Simulation summary

ZnCuLiTe2 (001) (#115) by r2SCAN meta-GGA (remark: may be polar) -> γ_surf 1.15 J/m2
CoAl3O6 (R3) by HSE06 hybrid DFT -> computed min. direct gap 4.82 eV
RhBiO3 (#63) by r2SCAN meta-GGA -> bulk modulus B 152 GPa
ZnMg15S16 (#229) by r2SCAN meta-GGA -> shear modulus G 57 GPa, Young's modulus 138 GPa
In2Mg (#141), without spin polarization by r2SCAN+rVV10 -> volumetric mass density 6.00 g/cc, cohesive energy E_c 2.46 eV atom⁻¹, density of states at the Fermi energy 0.362 per eV per atom
SnAu2BaSe4 (#89) by r2SCAN meta-GGA -> bulk modulus B 29 GPa
Zn4Ir6CsAs2 (#123) by r2SCAN meta-GGA -> magnetic moment 0.00 Bohr magnetons per atom
MgY2Te4 (#166) by r2SCAN+rVV10 -> magnetic moment 0.00 Bohr magnetons per atom
bismuth phosphate (BiPO4) (#141) by r2SCAN meta-GGA -> bulk modulus B 129 GPa; vs measured: BiPO4 (P21/c): bulk modulus 117 GPa (high-pressure powder X-ray diffraction)
LuNi4Sn (F-43m), (100) surface by r2SCAN meta-GGA (remark: on (100), nearest to Lu and Ni) -> ΔE‡_diss(NH3*, r²SCAN) 0.78 eV, r2SCAN TS energy for NH3 dissociation relative to the gas-phase molecule and clean surface -0.35 eV
VMg6O8 (#225) by r2SCAN+U -> shear modulus G 95 GPa, Young's modulus 235 GPa
Au4Pd5Ti (#65) by r2SCAN meta-GGA -> enthalpy of formation -0.32 eV atom⁻¹